Calculated properties

Task: estimate the DFT (PBE) result for BeZnSeTe (No. 156) (-0.75% (0001) biaxial strain).
Answer: lowest zone-center optical phonon frequency (negative if imaginary) 61.46 cm⁻¹ and orientationally averaged electronic relative permittivity εr,∞ 7.265

Task: estimate the optB88-vdW result for TiVO4 (Cmmm) (+3% uniaxial strain along [001]).
Answer: magnetic moment per atom 0.2 μB per atom

Q: What does PET-OMat-S (machine-learned potential) give for TiPt2NiSi4 (No. 6)?
A: The bulk elastic modulus is 151 GPa.

Q: What does DFT (PBE) give for PtNi3Ge2Si2 (P4mm) (-2% biaxial strain in the (001) plane) (remark: doubtful)?
A: The minimum first-shell distance around Pt is 2.470 Å.

Q: What does r2SCAN meta-GGA give for In3Al3P2Sb4 (No. 156)?
A: The density ρ is 4.641 g/cc, the mean nearest-neighbour (NN) spacing is 2.574 Å, the cell length a is 4.351 Å, the lattice parameter c is 21.27 Å and the ⟨d⟩ from the P site to its 4 NNs is 2.563 Å.

Q: What does WC give for K2PbF4 (No. 139) (remark: doubtful: it includes the strain energy of another functional's geometry)?
A: The heat of formation is -2.5 eV atom⁻¹.

Measurements on unstrained MnTe (NiAs type, P63/mmc) find an ordered moment of 5 μB (for Mn).
Task: estimate the DFT (PBEsol) result for NiAs-type MnTe ((0001)-plane biaxial strain: -3%, cell clamped out of plane).
Answer: ⟨vF⟩ 3.414 10⁵ m/s and max. atomic spin moment ms 3.867 μB

Task: estimate the DFT (PBEsol) result for SiGeO4 (No. 65).
Answer: cell length a 6.062 Å, unit-cell parameter b 6.129 Å, lattice parameter c 2.785 Å, density ρ 5.286 g/cc, mean nearest-neighbour (NN) spacing 1.809 Å and minimum first-shell distance around O 1.799 Å

Q: What does HSE06@PBE give for B2S2Te (No. 109) (at 1.5 GPa)?
A: The theoretical minimum direct energy gap is 2.715 eV.

In experiments on WSi2 (I4/mmm), the highest zone-centre phonon is 450 cm⁻¹ (film, Raman scattering).
Q: What does WC give for tetragonal WSi2 (remark: without LO-TO splitting)?
A: The maximum zone-center phonon frequency (no LO-TO splitting) is 448 cm⁻¹.

Q: What does HSE06@PBE give for a sheet of GaS (on the lattice of GaSe)?
A: The CBM depth below vacuum is 4.5 eV.

Q: What does DFT (PBE) give for YSc (No. 187) ((0001)-plane biaxial strain: +2.4%, cell clamped out of plane)?
A: The near-Fermi-level density of states (DOS, window half-width ≈ 0.2 eV) is 1.968 states/eV per atom, the ⟨vF⟩ is 2.416 10⁵ m/s, the elastic strain energy is 11.01 meV per atom and the mean in-plane stress σ∥ (positive = tensile) is 2.453 GPa.